formula, space group, system, theory, remark, result, experimental value
zinc-blende AlAs, F-43m, "(110) surface, 18.1 Å film", r2SCAN+D3(BJ), doubtful: it includes the strain energy of another functional's geometry, specific surface energy 1.01 J m-2, -
2H-SnS2, No. 164, -, PBE+D3(BJ), -, reciprocal of the direction-averaged inverse hole effective mass 0.722 m_0, -
InAl5As6, No. 8, "neutral vacant Al site (site 4 of 5), calculated in a cell of 36 atoms", DFT (PBEsol), -, "avg. 1NN radial relaxation around the defect (+ outward, − inward) -0.248 Å; largest host-atom relaxation distance 0.504 Å", -
ScNb2VB4, No. 38, "(010) slab, slab thickness = 8.3 Å", DFT (PBE), -, average nearest-neighbor distance ⟨dNN⟩ 2.045 Å; film thickness (nucleus to nucleus) 7.042 Å; separation of the closest pair of atoms 1.735 Å, -
CdAs2O6, No. 162, -, MACE-MPA-0 (machine-learned potential), -, formation energy from the elements -1.42 eV atom⁻¹, -
SnSi3CGe3, No. 8, -, DFT (PBE), -, unit-cell parameter a 12.74 Å; lattice parameter b 3.789 Å; c-axis lattice parameter 6.787 Å; density 4.456 g cm⁻³; average nearest-neighbor distance ⟨dNN⟩ 2.219 Å; conventional-cell β 100.0 degrees, -
hexagonal LaCl3, P63/m, "neutral Cl vacancy, 24-atom cell, La-rich", MACE-MPA-0 (machine-learned potential), -, formation enthalpy -0.30 eV, -
Cs2Cd2Cl3Br3, No. 187, -, DFT (PBE), -, unit-cell parameter a 7.750 Å; c-axis lattice parameter 6.783 Å; density 3.938 g cm⁻³; average nearest-neighbor distance ⟨dNN⟩ 2.958 Å; mean bond length at the Cd site for 6-fold coordination 2.745 Å, -
Mg3CdZn2O6, No. 156, "neutral Zn-on-Mg antisite (site 2 of 3), calculated in a cell of 36 atoms", HSE06+D3(BJ), -, calculated largest energy gap near the Fermi level 2.406 eV; calculated E_gap (HOMO-LUMO) 2.406 eV, -
TiP, No. 225, "neutral vacant Ti site, 32-atom host supercell, P-rich regime", PET-OMAD-S (machine-learned potential), -, formation enthalpy 0.35 eV, -
BaMg2P2, P-3m1, "(11-20) surface, 6.6 Å film", PBE+D4, doubtful: it includes the strain energy of another functional's geometry, specific surface energy 0.91 J m-2, -
TiSiO4, Imm2, "(110) surface, 14.6 Å film", LAK, -, calculated minimum direct energy gap 0.966 eV, -
argutite (GeO2), -, "(100) slab, slab thickness = 8.9 Å", DFT (PBE), doubtful: it includes the strain energy of another functional's geometry, specific surface energy 0.80 J m-2, -
t-ZrO2, -, "(101) slab, slab thickness = 8.8 Å", DFT (r2SCAN), -, specific surface energy 1.25 J m-2, "ZrO2 (tetragonal, P42/nmc): mean surface energy 0.9 J/m² (nanostructure, surface enthalpy, nanocrystalline samples, area from XRD crystallite size, oxide melt solution calorimetry)"
Hg2ZnCdTe4, No. 121, -, Stillinger-Weber (force field), -, G_Hill 17.16 GPa; aggregate Young's modulus Y (VRH) 45.66 GPa; maximum phonon frequency at Γ (simulation cell) 250.7 cm⁻¹; mixing enthalpy with respect to P-4m2 HgZnTe2 and P-4m2 HgCdTe2 0.675 meV per atom; Poisson's ratio (Voigt–Reuss–Hill average) 0.330; polycrystalline longitudinal sound velocity 3.114 km/s, -
ZrOS, P213, "(001) surface, 11.4 Å film", HSE06@PBE, -, ionisation energy 5.42 eV, -
AuI, No. 138, -, HSEsol, -, calculated energy gap 2.11 eV, -
CoNi2Cu3, Pmmm, "(110) surface, 8.2 Å film", DFT (PBEsol), -, net spin moment 0.47 Bohr magnetons per atom, -
AgInS2, C2/m, -, DFT (PBEsol), -, volume 19.2 Å³ per atom, AgInS2 (R-3m): volume 19.76 Å³/atom (diffraction)
Sn3SiO8, No. 3, -, PBE0@PBE, -, calculated energy gap 4.17 eV, -
CdS, -, "(11-20) film, ca. 8 Å thick", HSE03, -, calculated energy gap 2.72 eV, -
CoAg, No. 166, "(11-20) slab, slab thickness = 8.1 Å", MACE-MPA-0 (machine-learned potential), -, specific surface energy 0.92 J m-2, -
Si3P4, No. 220, "neutral vacant Si site, 28-atom host supercell, Si-rich regime", DFT (PBE), -, formation enthalpy 0.65 eV, -
Ag2BiNbO6, No. 146, -, DFT (PBE), -, average DOS within approximately ±0.4 eV of the Fermi level 0.513 states/eV per atom, -